Compound; Symmetry; Case; Functional; Average volume per atom [A^3/atom]; experiment
ZnHg3S4; Cm, monoclinic; -; PET-OMAD-S (machine-learned potential); 24; -
Li2MnCoP2; P-4m2, tetragonal; (001) plane strained biaxially by -0.5%; PBE; 13; -
In4BP3As2; R3m, rhombohedral; -; PBEsol; 24; -
CoAgSn2; P-3m1; -; MACE-MPA-0 (machine-learned potential); 20; -
Ti2Si3C5; P3m1; -; PBEsol; 11; -
NbSnS4; P-3m1, trigonal; -; r2SCAN+D3(BJ); 21; -
Cs3PdF5; P4/mbm, tetragonal; -; r2SCAN; 23; -
Ga3P2As; Imm2, orthorhombic; -; PBEsol; 21; -
HfZr2TaSi4; Pmmm, orthorhombic; at 3 gigapascals; PBE; 17; -
In6GaNAs6; R3m; -; PET-OMat-S (machine-learned potential); 27; -
ceria (cerium dioxide); Fm-3m, cubic; -; SCAN; 13; volume = 13.20 Å³/atom (diffraction)
Ni2NBr; P3m1, trigonal; at 10 gigapascals; revPBE; 14; -
Ru2Co4NiPt; P2/m, monoclinic; (010) plane strained biaxially by -1.5%; PBE; 12; -
CuAu-ordered AlGaN2; P-4m2, tetragonal; (001) plane strained biaxially by -2%; PBEsol; 11; -
La3LuO6; Cm, monoclinic; -; r2SCAN; 16; -
YInSc5N7; Cm, monoclinic; -; PBEsol; 12; -